First-principles data

- rhombohedral ordered Hf₀.₅Zr₀.₅C (R-3m), neutral Zr_Hf defect, periodic cell with 28 atoms: r2SCAN (remark: doubtful) DOS within ~0.4 eV of E_F 0.124 states/eV per atom
- HfZr2Ti5N4 (Amm2): LDA DOS within ~0.4 eV of E_F 0.528 states/eV per atom
- Ti2Se2STe (P3m1): r2SCAN+rVV10 DOS within ~0.4 eV of E_F 0.501 states/eV per atom
- cubic CrAu₇ (Fm-3m): LDA DOS within ~0.4 eV of E_F 0.330 states/eV per atom, spin polarization near the Fermi level -0.17 %, maximum spin magnetic moment on a single atom 3.744 Bohr magnetons
- tetragonal IrCu₆Al (P4/mmm), Ru_Ir defect, substituted fraction x = 1/4: LDA (VWN) DOS within ~0.4 eV of E_F 0.381 states/eV per atom
- rhombohedral SrCu₄As₂ (R-3m): PBE+D3(BJ) DOS within ~0.4 eV of E_F 0.232 states/eV per atom
- C15 ZrFe₂ (Fd-3m): PBE DOS within ~0.4 eV of E_F 0.819 states/eV per atom, spin polarization near the Fermi level -12.61 %, maximum spin magnetic moment on a single atom 1.900 Bohr magnetons [observed: ordered moment = 2.11 μB (for Fe, leaving out a diffuse negative magnetisation, at 4.2 K, by polarised neutron diffraction, on a single crystal)]
- FeCo2O4 (Imma), Mn substituting for Co (4-fold site), 25% Mn: WC DOS within ~0.4 eV of E_F 0.659 states/eV per atom, spin polarization near the Fermi level -64.16 %, total spin moment per cell 10 Bohr magnetons, maximum spin magnetic moment on a single atom 3.999 Bohr magnetons
- orthorhombic cobalt ditelluride (Pnnm), Zn_Co defect, substituted fraction x = 1/8: r2SCAN DOS within ~0.4 eV of E_F 0.692 states/eV per atom
- tetragonal PbSiGe₂ (P-4m2): PBEsol DOS within ~0.4 eV of E_F 0.135 states/eV per atom
- tetragonal ordered W₀.₅Mo₀.₅Ge₀.₅Si₁.₅ (P4mm), Re_Mo defect, substituted fraction x = 1/4: MS2 DOS within ~0.4 eV of E_F 0.155 states/eV per atom
- TiNbSi4 (F222), neutral Si vacancy (10-fold site), 36-atom cell: r2SCAN DOS within ~0.4 eV of E_F 0.331 states/eV per atom